Simulation summary

| Compound | Space group | Case | measured | Theory | Remark | Result |
|---|---|---|---|---|---|---|
| BaSrNb2O6 | P4/mmm | +6.75% shear strain between [110] and [001] | - | PBEsol | - | density of states within about 0.2 eV of the Fermi energy 0.250 states/eV per atom; strain energy 13.70 meV atom⁻¹; σ_shear 4.912 GPa |
| ZnMg2CdS3Se | No. 8 | +2.4% biaxial strain in the (001) plane, other dimensions held | - | PBEsol+D3(BJ) | - | calculated lowest direct band-gap energy E_dir 1.878 eV |
| TiO2-II | Pbcn | +0.8% uniaxial strain along [001] | - | Buckingham (force field) | - | lowest zone-center optical phonon frequency (negative if imaginary) 226.3 cm⁻¹ |
| molybdic anhydride (MoO3) | - | 2D sheet, -2% biaxial strain in its plane | - | WC | - | electron affinity 7.03 eV |
| SnCd2SiO6 | No. 146 | -1.2% biaxial strain in the (10-10) plane | - | AM05 | - | m_e* 0.21 m_e |
| Pb3Si5 | P3m1 | on the lattice of Pb3Ge5 | - | PBEsol | - | calculated energy band gap 0.00 eV |
| Ru2SbS | No. 25 | - | - | revPBE | - | density of states within about 0.2 eV of the Fermi energy 0.534 states/eV per atom; Fermi-surface average of v_F 3.631 10⁵ m/s |
| GeSi5C2 | No. 160 | +2% biaxial strain in the (0001) plane | - | PBEsol | - | lattice constant a 3.365 Å; unit-cell parameter c 35.92 Å; crystal density 3.354 g cm⁻³; average distance from each atom to its closest neighbor 2.071 Å; min. C–1NN distance 1.898 Å; maximum distance from C to its first-shell neighbors 2.022 Å |
| t-elemental selenium | - | - | smallest direct gap = 1.95 eV (at an unstated temperature) | PBEsol | - | calculated lowest direct band-gap energy E_dir 0.460 eV |
| TlInNSb | No. 156 | - | - | PET-OMat-S (machine-learned potential) | - | lowest zone-center optical phonon frequency (negative if imaginary) 23.89 cm⁻¹ |
| MnAgO2 | No. 194 | - | - | PBE | not the ground state | average volume per atom 12.7 Å³ per atom |
| Li2BiNbO6 | Amm2 | +3% uniaxial strain along [010] | - | revPBE | doubtful | m_e* 0.68 m_e |
| GeSi3 | No. 115 | +2.4% biaxial strain in the (100) plane | - | r²SCAN | - | strain energy 15.28 meV atom⁻¹; average in-plane stress (tensile positive) 4.765 GPa |
| GaBiS2Te | No. 44 | - | - | r²SCAN | - | crystal density 4.702 g cm⁻³; average distance from each atom to its closest neighbor 2.468 Å; lattice constant a 7.056 Å; length of lattice vector b 7.460 Å; unit-cell parameter c 12.62 Å; ⟨d⟩ from the Bi site to its 4 NNs 2.839 Å |
| gallium monoarsenide (GaAs) | No. 216 | on the lattice of GaP | unstrained GaAs (F-43m): hole mass = 0.48 m_e | TASK | - | directionally averaged hole effective mass (harmonic mean) 0.187 m_e |
| open-framework Si (Si24) | Cmcm | - | bulk modulus = 91 GPa (powder, synchrotron X-ray diffraction in a diamond anvil cell) | spline MEAM (force field) | - | bulk modulus K 112 GPa |
| Mo4Ti8CN3 | No. 164 | - | - | r²SCAN | - | average volume per atom 13.2 Å³ per atom |
| SnSrCa2F8 | No. 99 | - | - | PBE+D3(BJ) | - | crystal density 3.928 g cm⁻³; average distance from each atom to its closest neighbor 2.246 Å; lattice constant a 4.403 Å; unit-cell parameter c 9.564 Å; ⟨d⟩ from the Sr site to its 5 NNs 2.332 Å |
| Zn6SeTe5 | No. 156 | - | - | Stillinger-Weber (force field) | - | average volume per atom 27.4 Å³ per atom |
| ZnCuO2 | No. 156 | - | - | MACE-MPA-0 (machine-learned potential) | - | average volume per atom 12.1 Å³ per atom |
| MoGeSi | No. 107 | +2.4% biaxial strain in the (001) plane | - | RPBE | - | strain energy 19.24 meV atom⁻¹; average in-plane stress (tensile positive) 8.436 GPa |
| In2Zn3S6 | No. 156 | +2.25% uniaxial strain along [1-100], other dimensions held | - | r2SCAN+D3(BJ) | - | average distance from each atom to its closest neighbor 2.379 Å; min. In–1NN distance 2.450 Å; maximum distance from In to its first-shell neighbors 2.711 Å |
| iron monoantimonide (FeSb) | No. 194 | spins alternating (10-10) planes | FeSb (hexagonal, P63/mmc): density = 8.05 g/cm³ (X-ray diffraction) | PBE | - | crystal density 8.350 g cm⁻³; average distance from each atom to its closest neighbor 2.582 Å |
| PtSnS4 | No. 10 | +1% biaxial strain in the (100) plane | - | PBE+D3(BJ) | without LO-TO splitting | highest optical phonon frequency at Γ 328 cm⁻¹ |